First-principles data

Within r²SCAN, rhombohedral Hf$_{3}$ZrBN$_{3}$ (R3m) is found to have a theoretical bandgap energy of 0.00 eV.
Zn3MoN4 (Pmn21) was studied in Boltzmann equation in r2SCAN, where its coherence fraction κ$_{C}$/(κ$_{P}$ + κ$_{C}$) at 300 K from r2SCAN BTE calculations equals 0.83 %, its ratio of maximum to minimum directional lattice thermal conductivity at 300 K from the Boltzmann transport equation with the r2SCAN functional equals 1.21, its lowest directional κ$_{L}$ at 300 K (r2SCAN, phonon BTE) equals 28.97 W/m·K, its average relative linewidth ⟨Γ/ω⟩ at 300 K from the r2SCAN phonon Boltzmann equation equals 1.08 %, its average κ$_{L}$ at 300 K (BTE, r2SCAN) equals 31.49 W/m·K and its mean phonon thermal conductivity κ$_{ph}$ at 300 K and 20 nm grain size calculated with the r2SCAN functional equals 5.53 W/m·K.
tetragonal AgZn$_{2}$AlTe$_{4}$ (I$\bar{4}$) was studied in HSE06, where its theoretical minimum vertical gap between the valence and conduction bands equals 1.83 eV, its theoretical band-gap energy (incl. SOC) equals 1.57 eV, its density equals 5.39 g/cm³ and its ΔE vs. competing phases equals 13 meV/atom.
Within HSE06+D3, trigonal Bi$_{3}$TeSe$_{2}$ (P$\bar{3}$m1) is found to have a net magnetic moment μ of 0.00 Bohr magnetons per atom.
Within r2SCAN+rVV10, the (210) face of zinc-blende InP is found to have a surface formation energy of 1.06 J m-2. In the lab, InP (F-43m) shows a surface energy of 0.86 J/m² ((110) face, fracture surface energy).
Within DD-r2SCANH with spin-orbit coupling, tetragonal BaHfN$_{2}$ (P4/nmm) is found to have a theoretical bandgap energy of 2.57 eV. In experiments on it, the band gap is 2.17 eV (polycrystal, optical absorption edge).
Within r²SCAN, the (113) face of tetragonal Li$_{2}$CoIn$_{8}$ (P4/mmm) is found to have a surface formation energy of 0.55 J m-2.
The (010) face of orthorhombic SrSn$_{4}$ (Cmcm) was studied in r²SCAN, where its surface formation energy equals 0.40 J m-2.
Within r²SCAN, tetragonal HfNbC$_{2}$ (I4$_{1}$/amd) is found to have an enthalpy of formation of -0.87 eV per atom.
tetragonal ordered Cd$_{0.25}$Zn$_{0.75}$S (I$\bar{4}$2m) was studied in HSE06, where its theoretical bandgap energy equals 2.94 eV. In the lab, Cd0.25Zn0.75S (alloy, P63mc) shows a band gap of 3.2 eV (film, optical absorption).
monoclinic Zr$_{2}$Fe$_{2}$Ni$_{5}$ (C2/m) was studied in r²SCAN, where its density equals 8.28 g/cm³, its ΔE vs. competing phases equals 36 meV/atom, its atomisation energy per atom equals 5.20 eV per atom and its N(E$_{F}$) equals 0.56 per eV per atom.
Within Boltzmann equation in the hybrid HSE06+D3, rhombohedral CuMnCl$_{3}$ (R$\bar{3}$) (temperature: 300) (remark: without scattering by spins) is found to have a direction-averaged lattice thermal conductivity κ$_{lat}$ at 300 K from the HSE06 phonon BTE of 1.82 W/m·K, a HSE06 Boltzmann-transport lattice thermal conductivity κ$_{l}$ along the poorest-conducting direction at 300 K of 0.93 W/m·K and a ratio of maximum to minimum directional lattice thermal conductivity at 300 K from the Boltzmann transport equation with HSE06 of 2.43.
monoclinic LiMnCl$_{3}$ (C2/m) was studied in HSE06, where its theoretical bandgap energy equals 5.30 eV.
orthorhombic Ba$_{3}$BiBr$_{2}$ (Immm) was studied in r2SCAN+rVV10, where its enthalpy of formation equals -1.78 eV per atom.
Within PBEsol, monoclinic MgHg$_{2}$Te$_{3}$ (Cc) (temperature: 300) is found to have a κ$_{L}$ in the highest-conductivity direction (BTE, PBEsol, 300 K) of 0.81 W/m·K, an orientation-averaged κ$_{ph}$ at 300 K with all elements monoisotopic, from PBEsol Boltzmann transport of 0.72 W/m·K, a proportion of heat-carrying phonon scattering caused by 4-phonon interactions at 300 K (Peierls-Boltzmann equation, DFT-PBEsol) of 34.4 %, a phonon mean free path at 50% cumulative lattice thermal conductivity at 300 K (BTE, PBEsol) of 63.8 nm, a lattice thermal conductivity along the a axis at 300 K from the Boltzmann transport equation with the PBEsol functional of 0.78 W/m·K and a κ$_{ph}$,b (300 K, PBEsol BTE) of 0.59 W/m·K.
α-ZnP$_{2}$O$_{6}$ (temperature: 60) was studied in Boltzmann equation in r2SCAN, where its average κ$_{L}$ at 60 K (BTE, r2SCAN) equals 27.61 W/m·K, its lowest directional κ$_{L}$ at 60 K (r2SCAN, phonon BTE) equals 20.05 W/m·K, its ratio of maximum to minimum directional lattice thermal conductivity at 60 K from the Boltzmann transport equation with the r2SCAN functional equals 2.12, its average relative linewidth ⟨Γ/ω⟩ at 60 K from the r2SCAN phonon Boltzmann equation equals 0.26 % and its coherence fraction κ$_{C}$/(κ$_{P}$ + κ$_{C}$) at 60 K from r2SCAN BTE calculations equals 0.12 %.
Within phonons alone in r2SCAN, at 300 K, hexagonal Li$_{2}$CuAs (P6$_{3}$/mmc) is found to have an electron λ$_{mfp}$ (300 K, r2SCAN) of 18.0 nm.
Within r²SCAN, CdBeSe2 (I-42d) is found to have a lattice contribution to the thermal conductivity along a at 300 K (Boltzmann transport, r2SCAN functional) of 7.65 W/m·K, a lattice thermal conductivity along the b axis at 300 K (BTE, r2SCAN) of 7.65 W/m·K, a c-axis κ$_{lat}$ at 300 K from first-principles Boltzmann transport (r²SCAN) of 6.29 W/m·K, a phonon mean free path at 50% cumulative lattice thermal conductivity at 300 K (BTE, r2SCAN) of 161.8 nm, a direction-averaged phonon thermal conductivity of the isotopically pure crystal at 300 K from the Boltzmann transport equation with r2SCAN of 7.40 W/m·K and a proportion of heat-carrying phonon scattering due to four-phonon interactions in an r2SCAN BTE calculation at 300 K of 10.0 %.
The (100) face of tetragonal LiHf$_{3}$N$_{4}$ (I4/mmm) was studied in r²SCAN, where its surface formation energy equals 1.38 J m-2.
spinel CuRh2S4 (Fd-3m) was studied in r²SCAN, where its incompressibility equals 120 GPa.
Within HSE06+D3, orthorhombic CsLi$_{2}$BS$_{3}$ (Pnma) is found to have a theoretical bandgap energy of 4.14 eV.
ZnIn2SnP4 (I-4) (temperature: 600, bands: hse06, carriers: electrons, doping: 19) was studied in perturbation theory (r2SCAN), where its ε$_{∞}$ (AMSET input) equals 10.1.
orthorhombic Tl$_{2}$Cu$_{2}$SnTe$_{4}$ (Ibam) was studied in r²SCAN, where its net magnetic moment μ equals 0.00 Bohr magnetons per atom.
Within r2SCAN, of the electrons alone, at long wavelengths, orthorhombic NaSi$_{2}$N$_{3}$ (Cmc2$_{1}$) is found to have a refractive index anisotropy (Δn) of 0.071 and an index of refraction of 1.976.